DFT results

When GaAgIrTi [F4̄3m] is calculated with r²SCAN, the mean atomic volume is 15 Å³ per atom. Measurements on InAu3 (Pmmn) find a = 4.746, b = 5.864, c = 5.168 Å (X-ray diffraction, on the paper's own axes). We ran r²SCAN on epsilon-InAu₃ (P = 9 GPa) (remark: doubtful: the k-mesh, or the interpolation on it, may be too coarse) and found that its unit-cell edge length a is 4.645 Å, its b lattice parameter is 5.864 Å, its c-axis length is 5.091 Å, its mean nearest-neighbour (NN) spacing is 2.868 Å, its shortest Au–neighbor distance in the first coordination shell is 2.867 Å and its first-shell Au bond distance (max.) is 2.958 Å.